Cr3Si-type AlNb$_3$, iron replacing aluminum, 1/8 substitution | GGA-PBEsol | lattice constant a: 5.123 Å | mean distance from the doped site to its 12 nearest neighbours: 2.822 Å | change in volume per atom: -0.940 %
CuSn$_3$O$_4$ (copper tin oxide) (P4mm), bismuth replacing copper, 1/4 substitution | rev-vdW-DF2 | lattice constant a: 3.861 Å | lattice constant c: 9.452 Å | mean distance from the doped site to its 4 nearest neighbours: 2.238 Å | change in volume per atom: 5.637 %
W$_2$MoReSe$_8$ (tungsten molybdenum rhenium selenide) (Pmm2), arsenic replacing selenium (site 1 of 4), 1/16 substitution | r2SCAN+D3(BJ) | lattice constant a: 3.318 Å | lattice constant b: 12.73 Å | lattice constant c: 5.721 Å | mean distance from the doped site to its 3 nearest neighbours: 2.540 Å | change in volume per atom: -1.559 %
Na$_2$PdC$_2$ (sodium palladium carbide) (P$\bar{3}$m1) | r²SCAN | lattice constant a: 4.432 Å | lattice constant c: 5.252 Å; vs expt.: a = 4.464 Å (powder diffraction)
Zn$_3$In$_2$O$_6$ (zinc indium oxide) (R3m), aluminum replacing zinc (site 3 of 3), Al doping level: 11.1% | GGA-PBEsol | lattice constant a: 3.377 Å | lattice constant c: 41.95 Å | mean distance from the doped site to its 4 nearest neighbours: 1.799 Å | change in volume per atom: -0.731 %
Ag-Cu-Al compound AgCu$_2$Al (P3m1) | GGA-PBE | lattice constant a: 2.793 Å | lattice constant c: 8.574 Å
LuTiSi (lutetium titanium silicide) (P4/nmm) | r²SCAN | lattice constant a: 3.971 Å | lattice constant c: 7.374 Å; vs expt.: a = 3.974 Å (powder X-ray diffraction)
Nb-Ni-Al compound NbNiAl$_2$ (I$\bar{4}$m2) | GGA-PBEsol | lattice constant a: 3.773 Å | lattice constant c: 8.095 Å | density: 5.923 g/cm³ | mean distance to the nearest neighbour: 2.668 Å | shortest distance between two atoms: 2.668 Å